Compound, Space group, System, Functional, Remark, Result, expt.
Au₂CaS₄Si, #23, -, PBEsol, doubtful: it relaxed to a cell whose proportions differ from the given one's by over 8%, calculated energy gap 0.91 eV, -
YTiZrIr2, I-4m2, -, HSE06, -, lowest q = 0 optical phonon frequency ν_opt (minus sign if imaginary) 81.70 cm-1, -
Hf2NbSnS8, P2/m, -, PBEsol+DMFT, -, largest lasting magnetic moment of any d shell in the paramagnetic regime 0.255 Bohr magnetons; largest instantaneous d-shell moment m_inst 1.671 Bohr magnetons; quasi-particle mass in units of the bare band mass 1.124, -
CoGaRuTa, #216, "biaxial ε∥ = -2%, (111) plane", r²SCAN, -, average in-plane stress (tensile positive) -9.053 GPa, -
SnV, #198, -, HSE06, -, heat of formation 0.11 eV/atom, -
AgBCdHgSe₄, #82, uniaxial strain ∥ [100]: +2%, PBEsol, -, average volume per atom 23.5 Å3/atom, -
SrPtO3, P6322, on the lattice of CaPtO3, PBEsol, doubtful, conduction-band effective mass 1.85 m₀, -
NbCo2Ir, Fm-3m, -, PBEsol, -, magnetic moment 0.48 Bohr magnetons per atom, -
AgMnTiS4, Imma, +1.5% biaxial strain in the (001) plane, r²SCAN, -, average volume per atom 19.7 Å3/atom, -
AsGe₂Mg₂P₃, #38, P1 atomic arrangement with 50% mixed pairs, r²SCAN, -, "near-Fermi-level density of states (DOS, window half-width ≈ 0.4 eV) 0.171 states/eV per atom; total-energy difference E − E(ordered C2) 125.1 meV per atom", -
O₄TaTi, #119, "biaxial ε∥ = +0.8%, (001) plane", PBEsol, -, calculated energy gap 0.00 eV, -
Fe2NiPt, P4/mmm, -, r²SCAN, -, heat of formation -0.24 eV/atom, -
GaNi₉Sc₂, #123, -, HSE06, -, calculated energy gap 0.00 eV, -
AlPt₅, #65, -, PET-OMat-S (machine-learned potential), without LO-TO splitting, highest optical phonon frequency at Γ 241 cm-1, -
Au₂BiSn, #51, -, PET-MAD-S 1.6 (machine-learned potential), -, total-energy difference E − E(ordered Pmmn) 19.97 meV per atom, -
As₄Rh₃V, #6, -, MACE-MPA-0 (machine-learned potential), -, compression modulus 148 GPa, -
C₂₆H₁₀N₄, #2, at 2 GPa, r2SCAN+rVV10, -, average volume per atom 9.5 Å3/atom, "C26H10N4 (P-1) at ambient pressure: volume = 12.45 Å³/atom (100 K, diffraction)"
AsSnTe₃, #11, -, GAM, -, reflectance R at λ = 589 nm 55.95 %; real refractive index (589 nm) 3.983; imaginary part of the refractive index at 589 nm 3.367; real refractive index (193 nm) 0.823; imaginary part of the refractive index at 193 nm 1.803, -
Mg2PdO3, Immm, -, TM, "doubtful: a missing or small moment may come from starting with too little spin, or none", "near-Fermi-level density of states (DOS, window half-width ≈ 0.4 eV) 0.486 states/eV per atom", -
WMo2S6, -, "sheet, +4.5% biaxial strain in its plane", HSE06, -, mean nearest-neighbour distance 2.423 Å; thickness between the outermost atoms 3.013 Å; shortest center-to-vertex distance in the Mo coordination polyhedron 2.430 Å; distance from Mo to its farthest first-shell neighbor 2.430 Å, -
α-quartz germanium oxide, -, -, HSE06, -, a-axis lattice constant 5.064 Å; lattice constant c 5.692 Å; density 4.123 g/cm³; mean nearest-neighbour distance 1.736 Å; shortest center-to-vertex distance in the Ge coordination polyhedron 1.736 Å; distance from Ge to its farthest first-shell neighbor 1.741 Å, "a = 4.987, c = 5.652 Å (α-quartz type, 299 K), density = 4.23 g/cm³ (trigonal, C8 type)"
AgCuO₃Sb, #7, at 2.5 GPa, HSE06, -, calculated energy gap 2.41 eV, -
SnPt2SSe5, P3m1, -, LDA, -, "near-Fermi-level density of states (DOS, window half-width ≈ 0.2 eV) 0.133 states/eV per atom", -
Ba₂NiO₆Pd, #146, -, PBEsol, -, average volume per atom 14.5 Å3/atom, -